DFT results

| Crystal | Symmetry | System | Theory | Remark | Result | experiment |
|---|---|---|---|---|---|---|
| V8Ni | I4/mmm | - | HSE06 hybrid DFT | - | DOS near E<sub>F</sub> (about ±0.2 eV) 0.665 states/eV per atom | - |
| CH<sub>2</sub>ClI | Pna2<sub>1</sub>, orthorhombic | under biaxial strain of -0.5% in the (001) plane | r²SCAN+D3(BJ) | - | hole effective mass m<sub>h</sub>* harmonically averaged over directions 2.654 m0 | - |
| Co8 In3 Mn4 Zn1 | Pm-3m, cubic | - | DFT (PBEsol) | - | DOS near E<sub>F</sub> (about ±0.4 eV) 1.014 states/eV per atom; spin polarization near E<sub>F</sub> 24.67 %; maximum atom-resolved spin moment 3.178 Bohr magnetons | - |
| C<sub>12</sub>H<sub>18</sub>Cd<sub>2</sub>Cl<sub>4</sub>N<sub>6</sub>S<sub>2</sub> | P-1, triclinic | - | vdW-DF3-opt2 | doubtful: it includes the strain energy of another functional's geometry | heat of formation -0.3 eV atom⁻¹ | - |
| Co1 Fe1 Ga1 V1 | F-43m, cubic | +1.6% [001] uniaxial strain | WC | - | computed electronic band gap 0.0 eV | - |
| Hf1 La2 Ni1 O6 | R-3, rhombohedral | - | DFT (PBEsol) | not the ground state | computed electronic band gap 1.3 eV | - |
| ordered Si<sub>0.5</sub>Ge<sub>0.5</sub> | P-4m2, tetragonal | - | SCAN | - | median optical transition energy 3.973 eV | - |
| Ag2 Cu4 Pt1 | Imm2, orthorhombic | - | PET-OMAD-S (machine-learned potential) | - | cell volume per atom 13 Å3/atom | - |
| Zr5Ge | P-62m | - | r²SCAN+rVV10 | - | DOS near E<sub>F</sub> (about ±0.2 eV) 0.893 states/eV per atom | - |
| Ge1 Li1 Zn1 | P6<sub>3</sub>/mmc, hexagonal | - | r²SCAN+SOC | - | cell volume per atom 16 Å3/atom | Ge1 Li1 Zn1 (P-6m2): volume = 16.49 Å³/atom (diffraction) |
| C<sub>48</sub>H<sub>26</sub>N<sub>20</sub> | P-1, triclinic | at p = 3 GPa | rVV10 | - | cell volume per atom 9 Å3/atom | C48H26N20 (P-1) at ambient pressure: volume = 10.90 Å³/atom (200 K, diffraction) |
| Hf2 In1 O6 Rb1 | P4/mmm, tetragonal | - | MACE-MPA-0 (machine-learned potential) | without LO-TO splitting | top zone-centre optical mode 624 cm-1 | - |